Crystal; Space group; Case; Theory; Result; lab value
hexagonal Mn3LaSi2; P6/mmm, No. 191; -; DFT-PBEsol; computed energy gap 0.0 eV; -
orthorhombic TiHfSrBaO6; Pmmm, No. 47; +1% (001) biaxial strain; DFT-PBE; "d_max from Hf to its first coordination shell 2.099 Å; perpendicular strain ε⊥ along the (001) normal -0.622 %"; -
monoclinic ZnCd2MgO4; Pm, No. 6; [001] axis strained uniaxially by +3%; HSE06@PBE; computed energy gap 2.0 eV; -
monoclinic GaInO3; Cm, No. 8; +2.4% (001) biaxial strain; PET-OMat-S+D3(BJ) (machine-learned potential); volume per atom 13 Å3/atom; unstrained GaInO3 (P63/mmc): volume = 11.42 Å³/atom (diffraction)